Computed values

1. IrCuAl2 (P4/mmm), at 8 GPa: PET-MAD-S 1.6 (machine-learned potential) volume 12.6 Å³ per atom
2. hexagonal Rb3MgMn2F9 (P63/mmc): PBE+U volume 15.8 Å³ per atom
3. fcc Cu: GFN1-xTB (tight binding) volume 14.0 Å³ per atom [measured: volume 11.83 Å³/atom (diffraction)]
4. rhombohedral ZnWO3 (R-3c): GGA-PBEsol volume 10.5 Å³ per atom
5. GeTi3O8 (P2/m): GGA-PBEsol volume 10.2 Å³ per atom
6. beta-Ti: GGA-PBE volume 17.2 Å³ per atom [measured: volume 17.68 Å³/atom (298 K, diffraction)]
7. orthorhombic NaGe2N3 (Cmc21), under uniaxial strain of -2.25% in the [010] direction: r2SCAN+D3(BJ)-ATM volume 12.0 Å³ per atom
8. B2 RbCl, ε_biax = -2.4% in the (110) plane: GGA-PBEsol volume 28.5 Å³ per atom [measured: unstrained RbCl (Fm-3m): volume 35.60 Å³/atom (diffraction)]
9. zincblende BP (F-43m): PBE+D3(BJ) volume 11.7 Å³ per atom [measured: volume 11.68 Å³/atom (diffraction)]
10. tetragonal Ba2Zn3As2O2 (I4/mmm): PBEsol+D3 volume 18.2 Å³ per atom
11. tetragonal Sr2ZrRuO6 (I4/m), under uniaxial strain of +1% in the [001] direction: GGA-PBE volume 13.3 Å³ per atom
12. monoclinic In4AlP2As3 (C2): GGA-PBEsol volume 25.9 Å³ per atom
13. Zn5STe4 (R3m), +1.2% biaxial strain in the (0001) plane: PET-OMat-S (machine-learned potential) volume 28.1 Å³ per atom
14. Sr3MgNb2O9 (P-3m1): r²SCAN volume 12.8 Å³ per atom
15. orthorhombic ZrVW (Imma): GGA-PBE volume 17.6 Å³ per atom
16. luzonite Ga3AlAs4, ε_biax = -1.2% in the (001) plane: PET-OMAD-S (machine-learned potential) volume 22.5 Å³ per atom
17. orthorhombic MnFe3Ge8 (C222): LDA volume 13.4 Å³ per atom
18. trigonal In4BSc3N8 (P3m1): r²SCAN volume 14.1 Å³ per atom
19. monoclinic Hf2SSe2Te (Cm): PBE+D3(BJ) volume 25.1 Å³ per atom
20. rhombohedral CrNbCSi (R3m), ε_biax = -1.6% in the (0001) plane: GGA-PBEsol volume 12.0 Å³ per atom
21. rhombohedral Cd3ZnS2Se2 (R3m), ε_biax = +1.5% in the (11-20) plane: Stillinger-Weber (force field) volume 25.2 Å³ per atom
22. orthorhombic SnGeN2 (Ima2), ε_biax = -1.5% in the (010) plane: GGA-PBE volume 14.1 Å³ per atom
23. tetragonal Fe2Co2Pd (I4mm), ε_biax = +2.25% in the (100) plane: PET-OMat-S (machine-learned potential) volume 12.5 Å³ per atom
24. monoclinic Ge3Si7 (Cm): LDA volume 20.3 Å³ per atom
25. tetragonal CuLaNb2O7 (I-4m2): GGA-PBEsol volume 12.9 Å³ per atom
26. Al3N2As (P3m1): LAK volume 14.0 Å³ per atom
27. monoclinic BeCd4Se2Te3 (Cm), under uniaxial strain of -2% in the [001] direction: r²SCAN volume 29.7 Å³ per atom
28. TiZr3O8 (I4/mmm): rigid-ion Morse (force field) volume 10.8 Å³ per atom
29. rhombohedral ScInB2O6 (R-3): GGA-PBEsol volume 10.2 Å³ per atom
30. AgInClBr (Amm2), -0.5% uniaxial strain along [100]: rev-vdW-DF2 volume 27.8 Å³ per atom
31. rhombohedral Rh2S3 (R-3c), P = 1.5 GPa: GGA-PBE volume 16.4 Å³ per atom [measured: Rh2S3 (Pbcn) at ambient pressure: volume 15.54 Å³/atom (diffraction)]
32. CsCl-type RuAl, ε_biax = +1% in the (001) plane: GGA-PBEsol volume 13.3 Å³ per atom [measured: unstrained RuAl (Pm-3m): volume 13.39 Å³/atom (diffraction)]